DFT results

trigonal NiPd (P-3m1) / EAM (force field) / mean atomic volume: 13 Å³/atom
SnGeSeTe, freestanding sheet, +1.6% uniaxial strain in its plane, at right angles to a shortest lattice vector, other dimensions held / PBE+D3(BJ) (remark: doubtful) / ionization potential (IP): 4.4 eV
L12 Pt3Ag (Pm-3m) / r²SCAN / electronic density of states near the Fermi level (within about 0.2 eV): 0.854 states/eV per atom
trigonal elemental selenium (P3121) / r²SCAN+rVV10 / mean atomic volume: 27 Å³/atom [experiment: volume = 26.10 Å³/atom (diffraction)]